| compound | symmetry | case | functional | average volume per atom [Å³/atom] | observed |
|---|---|---|---|---|---|
| Sc6AlGaN2 | Fm-3m | - | optB88-vdW | 16.9 | - |
| tetragonal IrCuAl4 | No. 97 | - | MS-PBEl | 15.1 | - |
| HfTiGe2O8 | I-4 | - | r2SCAN | 9.9 | - |
| rhombohedral BaGa | No. 166 | +1.5% uniaxial strain along [11-20] | PBEsol | 37.7 | - |
| open-framework Si (Si24) | Cmcm | - | PET-OMat-S (machine-learned potential) | 22.0 | Si (Fd-3m): volume = 20.02 Å³/atom (298 K, diffraction) |
| monoclinic Cs2RbInF4 | No. 10 | - | HSE06 | 25.1 | - |
| tetragonal CdHgZn2Se4 | No. 111 | - | r2SCAN | 25.8 | - |
| tetragonal Zr2AuCu | No. 123 | - | r2SCAN | 18.6 | - |